Computed values

According to SevenNet-l3i5 (machine-learned potential), ordered Ga$_{0.25}$Al$_{0.75}$Sb$_{0.75}$As$_{0.25}$ (Pmm2) ((100) in-plane biaxial strain of +1.5%) has an atomic volume of 29.1 A^3/atom.
According to r2SCAN meta-GGA, Ba3MgO4 (Pm-3m) has a heat of formation of -2.46 eV/atom.
According to HSE06 hybrid DFT, ordered Cd$_{0.25}$Hg$_{0.5}$Zn$_{0.25}$Te (P3m1) has a heat of formation of -0.43 eV/atom.
According to DFT (PBEsol), omega-Nb (P6/mmm) (-1.5% uniaxial strain along [1-100]) has an atomic volume of 17.8 A^3/atom. Experimentally, unstrained Nb (Im-3m) has a volume of 18.56 Å³/atom (diffraction).
At the vdW-DF2 level, GaCu$_{5}$ (Cmmm) shows a heat of formation of 0.01 eV/atom.
At the r2SCAN meta-GGA level, Al$_{3}$MoTi$_{2}$ (P2/m) shows an atomic volume of 15.6 A^3/atom.
According to DFT (PBEsol), RhRuTi$_{2}$ (Fm$\bar{3}$m) has a heat of formation of -0.73 eV/atom.
According to DFT (PBEsol), Ru2Ge3 (P-4c2) (at 12 GPa) has an atomic volume of 14.2 A^3/atom. Measurements on Ru2Ge3 (P-4c2) at ambient pressure find a volume of 14.76 Å³/atom (diffraction).
According to GFN1-xTB (tight binding), Co$_{3}$NiSi$_{4}$ (R3) has an atomic volume of 11.7 A^3/atom.
According to DFT (PBEsol), Cd$_{3}$SSe$_{2}$ (P3m1) has an atomic volume of 27.1 A^3/atom.
According to r2SCAN+D3(BJ), C$_{2}$ClNO (P$\bar{1}$) (at 3 GPa) (remark: without LO-TO splitting) has a highest phonon wavenumber at q = 0 (without LO–TO splitting) of 2313 1/cm.
According to r2SCAN meta-GGA, Sn$_{2}$PdSrSi (I4mm) has a lowest zone-centre optic mode frequency (negative when imaginary) of 90.25 1/cm.
At the vdW-DF-cx level, TaTi$_{3}$N (Pm$\bar{3}$m) shows a lowest zone-centre optic mode frequency (negative when imaginary) of 184.8 1/cm.
According to DFT (PBEsol), ZrS2 (Pbca) has a theoretical VBM–CBM gap of 0.80 eV. In experiments on ZrS2 (P-3m1), the band gap is 1.78 eV (single crystal, optical absorption).
At the r2SCAN+D3(BJ) level, NOF (P2$_{1}$2$_{1}$2$_{1}$) (at 1.5 GPa) (remark: doubtful: it relaxed to a cell whose proportions differ from the given one's by over 8%) shows an atomic volume of 12.1 A^3/atom.
At the HSE12 level, Ga$_{2}$Co$_{2}$Ge (P$\bar{3}$m1) (remark: without LO-TO splitting) shows a highest phonon wavenumber at q = 0 (without LO–TO splitting) of 282 1/cm.
At the vdW-DF level, γ-CuTi-type AgTi shows a DOS within ~0.2 eV of E$_{F}$ of 0.534 states/eV per atom.
At the r2SCAN meta-GGA level, Zr2VAl3 (R-3m) (+1.2% uniaxial strain along [0001]) (remark: without LO-TO splitting) shows a highest phonon wavenumber at q = 0 (without LO–TO splitting) of 462 1/cm.
According to AM05, La$_{2}$CCl (R$\bar{3}$m) has a heat of formation of -1.01 eV/atom.
At the WC level, SnSr$_{4}$Te$_{5}$ (I4/mmm) (under uniaxial strain of -0.75% in the [001] direction) shows an atomic volume of 35.1 A^3/atom.
At the r2SCAN+SOC level, ZnIr$_{2}$Hf (P4/mmm) shows a heat of formation of -0.77 eV/atom.
At the DFT (PBEsol) level, RhCaN (P4$_{2}$/mmc) shows a DOS within ~0.2 eV of E$_{F}$ of 0.452 states/eV per atom, an arithmetic mean of the Voigt and Reuss shear moduli of 54.65 GPa, a VRH-averaged elastic modulus E of 140.4 GPa, a c$_{11}$ of 377.6 GPa, a c$_{12}$ of 74.51 GPa and a c$_{13}$ of 69.71 GPa.
At the HSE06 hybrid DFT level, MnPrSi (P4/nmm) (lattice parameters set to PrRhSi values) shows a theoretical VBM–CBM gap of 0.00 eV.
At the PET-MAD-S 1.6 (machine-learned potential) level, ordered Hg$_{0.5}$Zn$_{0.5}$S (Pna2$_{1}$) ((001) in-plane biaxial strain of +2%) shows a strain energy per atom of 6.214 meV per atom and an average in-plane stress (tensile positive) of 2.179 GPa.